Computed values

Crystal; Symmetry; System; Method; Remark; Calculated band gap [eV]; experimental value
tetragonal Bi2Zn2Cs; I4/mmm; -; r2SCAN; -; 0.00; -
monoclinic Ca2Al2SnSi6O18(OH)2·2H2O; P21/c; -; HSE06; -; 6.42; -
cubic SrK6I8; Fm-3m; -; DD-RSH-CAM with spin-orbit coupling; -; 6.49; -
orthorhombic Zr2O3 (dizirconium trioxide); Pnma; -; r2SCAN+rVV10; -; 0.30; -
trigonal ordered Cd0.5Zn0.5WN2; P-3m1; -; r2SCAN+rVV10; -; 0.00; -
rhombohedral W8Cr3Fe3N16; R-3m; -; r2SCAN; -; 0.00; -
tetragonal AlGaCdSiAs4; P-421m; -; r2SCANh; -; 1.81; -
orthorhombic Ga2MgGeN4; Cmc21; -; HSE06; -; 3.34; -
MgHgSn2P4; I-42m; -; HSE06; -; 0.96; -
rhombohedral VZrO3; R3c; -; r2SCAN+U; -; 2.01; -
MgBeS2; P41212; -; DD-r2SCANH; -; 5.94; -
HgCl2; Pnnm; -; r2SCAN; -; 3.01; HgCl2 (Pnma): band gap 4.4 eV
tetragonal Ga2BeO4; I-42d; -; DD-r2SCANH with spin-orbit coupling; -; 6.31; -
tetragonal Zr4Hf3ThO16; I-4m2; -; G0W0 with spin-orbit coupling; -; 6.08; -
trigonal ordered In0.125Ga0.875N; P3m1; -; HSE06; -; 1.19; -
tetragonal InYTe4; I4/mcm; -; HSE06; -; 0.50; -
orthorhombic ZnSi2O5; Cccm; NM calculation; r2SCAN+U; -; 4.80; -
γ-manganese monoselenide; -; -; HSE06; -; 3.28; MnSe (P63mc): band gap 3.5 eV (nanostructure, optical gap)
monoclinic In4Bi2S9; P21/m; -; HSE06; -; 2.47; -
cubic CoBiTe; P213; -; HSE06; -; 0.55; -
tetragonal ordered ZnSn0.5Si0.5N2; I-4; -; HSE06; -; 2.80; -
orthorhombic Al2GaN3; Cmc21; -; evGW0; -; 5.55; Al2GaN3 (alloy, P63mc): band gap 4.87 eV (film, optical transmittance and reflectance)
tetragonal ordered BeTe0.6Se0.4; I-4m2; -; HSE06; -; 2.66; -
cubic AgLiTe; F-43m; -; HSE06; -; 1.65; -
tetragonal Ti2BeB2O8; I-42m; -; r2SCAN+U; -; 2.59; -
monoclinic Rh3BiO6; C2/m; -; HSE06; -; 2.32; -
rhombohedral ordered Na0.5Li0.5Br0.5Cl0.5; R3m; -; HSE06; -; 5.85; -
tetragonal Be3Co5GeSi; P4/nmm; -; r2SCAN; -; 0.00; -
monoclinic Ti2Ga2O7; C2/m; -; HSE06; -; 4.18; -
LaGdO3; Pna21; -; HSE06; -; 5.91; -
rhombohedral HoTlS2; R-3m; -; HSE06; 4f levels left out; 1.99; -
cubic MgPo (magnesium polonide); Fm-3m; -; HSE06; without spin-orbit coupling; 0.47; -